Q: What does r²SCAN give for LiHg$_{3}$ in No. 194?
A: The length of lattice vector a is 6.438 Å and the c-axis lattice parameter is 4.795 Å.
In the lab, it shows a = 6.24, c = 4.79 Å (Ni3Sn type).

Q: What does LDA give for wurtzite-type AlN with yttrium substituted on 16.7% of the cation sites (fully relaxed, single Al$_{40}$Y$_{8}$N$_{48}$ SQS) (remark: not checked against measurements)?
A: The unit-cell dimension a is 3.206 Å and the c-axis lattice parameter is 5.030 Å.

Q: What does r²SCAN+rVV10 give for In-doped layered hexagonal AlN (8.33% of cation sites, layers held flat) (Al$_{44}$In$_{4}$N$_{48}$ SQS supercell, one configuration, coherent with wurtzite (0001) at 0% biaxial strain) (remark: not checked against measurements)?
A: The unit-cell dimension a is 3.138 Å and the c-axis lattice parameter is 4.523 Å.

Task: estimate the RPBE result for TiAl3-type TaNi$_{3}$.
Answer: length of lattice vector a 3.665 Å and c-axis lattice parameter 7.553 Å
When TaNi3 (I4/mmm) is measured, a = 3.627, c = 7.455 Å (diffraction).

Q: What does r²SCAN+rVV10 give for BN in P63/mmc (layered hexagonal structure)?
A: The length of lattice vector a is 2.499 Å and the c-axis lattice parameter is 6.526 Å.

Q: What does GGA-PBEsol give for Pca2₁ ZrO$_{2}$ with 6.25% La on cation sites, compensated by vacancies on 1.56% of O sites ((001) epitaxial film, -3% biaxial strain, alloy modeled by one Zr$_{30}$La$_{2}$O$_{63}$ SQS) (remark: not checked against measurements)?
A: The unit-cell dimension a is 5.126 Å, the b is 4.924 Å and the c-axis lattice parameter is 5.233 Å.

Q: What does r²SCAN give for Hg$_{3}$NbF$_{6}$ in No. 162 (remark: without dispersion, so weakly bound layers or chains may lie too far apart)?
A: The length of lattice vector a is 5.111 Å and the c-axis lattice parameter is 7.505 Å.

Task: estimate the GGA-PBEsol result for Sc- and Nb-codoped o-ZrO$_{2}$ (Pca2₁), Sc at 6.25% and Nb at 6.25% of the cation sublattice (fully relaxed, single Zr$_{28}$Sc$_{2}$Nb$_{2}$O$_{64}$ SQS) (remark: not checked against measurements).
Answer: unit-cell dimension a 5.246 Å, b 5.034 Å and c-axis lattice parameter 5.059 Å